Crystal  Symmetry  System  experimental value  Theory  Remark  Mean atomic volume [Å^3/atom]
AlGaNSb  No. 25  -  -  SevenNet-0 (machine-learned potential)  doubtful: it relaxed to a cell whose proportions differ from the given one's by over 8%  18.8
Ge2SiN4  No. 122  (100)-plane biaxial strain: -1.5%  -  r2SCAN  -  10.5
Co4WNb  No. 187  -  -  PBEsol  -  11.9
ZnBeSeTe  No. 156  -  -  optB88-vdW  -  23.2
InCuCs2Br6  No. 225  -  -  PBE  -  32.8
Pb2MgSSe2  Immm  +3% biaxial strain in the (010) plane  -  PBE  -  28.1
InZr2C MAX phase  -  (0001)-plane biaxial strain: +3%  -  r2SCAN  -  19.2
AlCu2Ag2  No. 107  -  -  SevenNet-0 (machine-learned potential)  -  15.0
rock-salt HfN  No. 225  -1% axial strain in the [001] direction  unstrained HfN (Fm-3m): volume = 11.53 Å³/atom (diffraction)  PBE  -  11.6
W3Ta2CN4  No. 139  -  -  PBEsol  -  10.5
SrO  No. 194  -  SrO (Fm-3m): volume = 17.18 Å³/atom (diffraction)  MACE-MPA-0 (machine-learned potential)  -  17.5
GeSiN2O  No. 8  (001)-plane biaxial strain: -1.5%  -  PBEsol  -  12.5